crystal, symmetry, system, expt., functional, remark, bulk modulus [GPa]
tetragonal SrCaPBr, "P4/mmm, No. 123", -, -, WC, -, 43
rhombohedral YAl3O6 (yttrium aluminum oxide), "R3, No. 146", -, -, MACE-MPA-0 (machine-learned potential), -, 184
orthorhombic W2MoO9 (tungsten molybdenum oxide), "Cmmm, No. 65", -, -, PET-MAD-S 1.6 (machine-learned potential), -, 167
rocksalt germanium monosulfide, "Fm-3m, No. 225", -, "GeS (alpha-SnS type, Pnma): bulk modulus 40.7 GPa", DFT (LDA), -, 78
CaZnW2O8, P2, -, -, PET-OMAD-S (machine-learned potential), -, 114
In2GaP3, P3m1, -, -, PET-MAD-S 1.6 (machine-learned potential), -, 68
orthorhombic WSnS4 (tungsten tin sulfide), "Imma, No. 74", -, -, DFT-PBEsol, -, 33
face-centered cubic ruthenium, -, -, "Ru (P63/mmc): bulk modulus 320.8 GPa (298 K, isothermal)", DFT (LDA), -, 365
Mn2PI, Cm, -, -, MACE-MPA-0 (machine-learned potential), doubtful, 34
orthorhombic Sr2HfTiO6 (strontium hafnium titanium oxide), "Amm2, No. 38", started as Amm2, -, DFT-PBEsol, -, 147
SnSi2Ge3, Imm2, -, -, DFT-PBEsol, -, 70
tetragonal ZrWC2 (zirconium tungsten carbide), "P4/mmm, No. 123", on the lattice of ZrTaC2, -, PET-OMat-S (machine-learned potential), -, 241
rhombohedral BaFe2SnO6 (barium iron tin oxide), "R3, No. 146", -, -, rigid-ion Morse (force field), -, 148
KCo2Hg9, P6/mmm, -, -, PET-OMat-S (machine-learned potential), -, 32
rhombohedral ordered In0.8Ga0.2N, "R-3m, No. 166", -, -, MACE-MPA-0 (machine-learned potential), -, 177
orthorhombic intermetallic HfTiW2Mo2, "Imm2, No. 44", -, -, PET-MAD-S 1.6 (machine-learned potential), -, 176
tetragonal ordered Sn0.25Si0.75, "P-4m2, No. 115", -, -, WC, -, 74
rhombohedral ordered RuGe0.25Sn0.75, "R3, No. 146", -, -, SevenNet-l3i5 (machine-learned potential), -, 129
rhombohedral ordered HgS0.5Te0.5, "R3m, No. 160", on the lattice of Cd2STe, -, DFT-PBEsol, -, 53
rhombohedral AuNbCGe, "R3m, No. 160", -, -, PET-MAD-S 1.6 (machine-learned potential), -, 123
AsSbSTe2, R3m, -, -, PET-OMat-S+D3(BJ) (machine-learned potential), -, 40
W2PtNi, Pmmm, -, -, DFT-r2SCAN, -, 296
epsilon-tantalum nitride, "P-62m, No. 189", -, "bulk modulus 288 GPa (powder, synchrotron X-ray diffraction in a diamond anvil cell)", PET-MAD-S 1.6 (machine-learned potential), -, 277
MgCd2CoO4, Cm, -, -, MACE-MPA-0 (machine-learned potential), -, 101